DFT results

When half-Heusler TaIrGe (fixed TaIrSi cell) is calculated with HSE, the computed bandgap is 1.60 eV. Measurements on unstrained TaIrGe (cubic half-Heusler (LiAlSi-type), F-43m) find a band gap of 1.64 eV (ceramic, 300 K, UV-vis diffuse reflectance). We ran PBEsol+D3 on silver mercury gallium telluride (AgHg$_2$GaTe$_4$) (I$\bar{4}$2m) (-2.4% (001) biaxial strain) and found that its computed bandgap is 0.00 eV. We ran HSE on yttrium zirconium oxide (YZrO$_2$) (P4/mmm) and found that its D(E) averaged from about 0.2 eV below to about 0.2 eV above E$_F$ is 0.389 states/eV per atom and its average Fermi velocity is 6.419 10⁵ m/s. We ran GFN1-xTB (tight binding) on Ge$_7$C (Pmm2) and found that its V/N is 21.1 Å³ per atom. We ran SevenNet-l3i5 (machine-learned potential) on LuAl intermetallic (Pm$\bar{3}$m) ([001] axis strained uniaxially by +1.6%) and found that its V/N is 21.8 Å³ per atom. We ran GGA-PBEsol on In$_4$Ga$_2$P$_3$As$_3$ (P3m1) (remark: doubtful: differences from other cells or methods may come from unequal k-meshes, smearings or other settings) and found that its lowest ω$_{opt}$(Γ) (< 0 if imaginary) is 30.83 cm⁻¹. We ran GGA-PBEsol on ScHfIrRh intermetallic (F$\bar{4}$3m) and found that its V/N is 16.6 Å³ per atom. When zinc-blende MgSe (F$\bar{4}$3m) (+3% (110) biaxial strain) is calculated with HSE06+BSE, the refractive index n at 589 nm with electron-hole interaction is 2.478. In the lab, unstrained MgSe (halite type, Fm-3m) shows a refractive index of 2.48 (at 589 nm).